Simulation summary

TaRuCoGa (space group P-43m) by DFT-PBEsol -> atomic volume 13.6 Å³ per atom
SrSbAsO6 (space group P312) by DFT-PBEsol -> atomic volume 13.6 Å³ per atom
ErCuGe (space group No. 194) by DFT-PBEsol -> atomic volume 18.4 Å³ per atom
Zr2CoNiPb2 (space group No. 115) by r2SCAN+rVV10 -> atomic volume 19.8 Å³ per atom
In5Ga2AlN8 (space group No. 156) by DFT-HSE06 -> atomic volume 13.8 Å³ per atom
Ag2InGaSeTe3 (space group P1), P1 order with 67% unlike pairs by MACE-MPA-0 (machine-learned potential) -> atomic volume 31.8 Å³ per atom
Lu5BiS4 (space group No. 71) by PET-OMAD-S (machine-learned potential) -> atomic volume 21.0 Å³ per atom
C9H3Cl2NO2S (space group No. 15), P = 4.5 GPa by PET-OMAD-S+D3(BJ) (machine-learned potential) -> atomic volume 10.4 Å³ per atom [expt.: C9H3Cl2NO2S (C2/c) at ambient pressure: volume = 13.11 Å³/atom (120 K, diffraction)]
Lu3Co2Zn (space group No. 123) by HISS (remark: doubtful) -> atomic volume 20.1 Å³ per atom
In3GaPAs3 (space group No. 156) by DFT-r2SCAN -> atomic volume 26.4 Å³ per atom
Hf2CSe MAX phase by DFT-r2SCAN -> atomic volume 15.8 Å³ per atom
MnFeCo4Ga2 (space group R3m) by DFT-r2SCAN -> atomic volume 11.5 Å³ per atom
Ru3CuGa4 (space group R-3m), at 4 GPa by DFT-PBEsol -> atomic volume 13.1 Å³ per atom
tungsten by DFT-r2SCAN -> atomic volume 15.9 Å³ per atom [expt.: volume = 15.85 Å³/atom (diffraction)]
Zn6S2SeTe3 (space group No. 156) by DFT-r2SCAN -> atomic volume 24.5 Å³ per atom
Ag3TeSe4 (space group No. 12), C2/m ordering, 42% unlike pairs by DFT-PBEsol -> atomic volume 21.4 Å³ per atom